HSE predicts that LiSe (space group No. 194) has a volume of 19.3 Å³/atom.
HSE gives tetragonal CuSrO₂ (-1.5% uniaxial deformation along [001]) a volume of 13.0 Å³/atom.
r²SCAN predicts that Al6NP4As (space group P3m1) (at 2 GPa) has a volume of 18.7 Å³/atom.
HSE predicts that Mg₇CdS₆Se₂ (space group No. 156) has a volume of 23.9 Å³/atom.
rMS-RPBEl gives TiC (space group No. 194) a volume of 10.9 Å³/atom. Measurements on TiC (Fm-3m) find a volume of 10.13 Å³/atom (diffraction).
MACE-MPA-0 (machine-learned potential) gives Nb4GaS8 (space group F-43m) (at 2 GPa) a volume of 19.4 Å³/atom. In the lab, Nb4GaS8 (F-43m) at ambient pressure shows a volume of 19.14 Å³/atom (293 K, diffraction).
r²SCAN gives A15 AuV₃ a volume of 14.2 Å³/atom. In the lab, AuV3 (Pm-3m) shows a volume of 15.57 Å³/atom (diffraction).
SevenNet-0 (machine-learned potential) predicts that Ni₃Nb (space group No. 11) has a volume of 12.4 Å³/atom. Experimentally, Ni3Nb (Pmmn) has a volume of 12.32 Å³/atom (diffraction).
r²SCAN+rVV10 predicts that WSe₂ (space group No. 187) has a volume of 21.3 Å³/atom. When WSe2 (P63/mmc) is measured, the volume is 20.26 Å³/atom (diffraction).
SevenNet-0 (machine-learned potential) predicts that Sn₃Si₂ (space group No. 74) has a volume of 29.3 Å³/atom.
GGA-PBEsol predicts that Ir₂FeHf₃ (space group No. 123) (under biaxial strain of +2.4% in the (001) plane) has a volume of 16.8 Å³/atom.
r²SCAN predicts that Sr3Al2Ge2 (space group Immm) (-0.75% biaxial strain in the (100) plane) has a volume of 28.0 Å³/atom.